Calculated properties

Crystal & Space group & System & experimental value & Theory & Calculated band gap Eg [eV] \\
\hline
Zn2SiO4 & I-42d & -3% biaxial strain in the (001) plane & unstrained Zn2SiO4 (willemite, R-3): band gap 5.4 eV & GGA-PBE & 2.76 \\
Tl₂Y₂S₃O & #6 & - & - & PBE0@PBE & 2.69 \\
hafnium(IV) silicate (HfSiO₄) & #44 & pressure: 7.5 GPa & HfSiO4 (amorphous) at ambient pressure: band gap 6.0 eV & GGA-PBE & 4.57 \\
double perovskite Cs2AgAsCl6 & Fm-3m & +2.4% uniaxial strain along [001], other dimensions held & - & HSE06@PBE & 2.30 \\
Re₂STe₃ & #164 & - & - & HSEsol & 0.00 \\
Ni₂GeSi & #25 & biaxial ε∥ = +2%, (001) plane & - & GGA-PBEsol & 0.00 \\
CdZnSe₂ & #156 & - & CdZnSe2 (alloy, F-43m): band gap 2.1 eV (experimental value quoted from Adachi's 2009 compilation) & HSE06@PBE & 1.45 \\
NbMo₂ReS₈ & #156 & under biaxial strain of +3% in the (0001) plane, other dimensions fixed & - & rev-vdW-DF2 & 0.00 \\
MnCuAl₂ & #123 & - & - & r²SCAN & 0.00 \\
manganous bromide (MnBr₂) & #12 & pressure: 4.5 GPa & MnBr2 (P-3m1): band gap 5.1 eV (film, 2 layers, 1.7 K, scanning tunnelling spectroscopy) & LDA & 0.90 \\
dilithium oxide (Li₂O) & #224 & - & Li2O (Fm-3m): band gap 8.0 eV (single crystal) & GW (G0W0 from PBE) & 4.60 \\
LaLuAl₂O₆ & #155 & - & - & HSE & 6.76 \\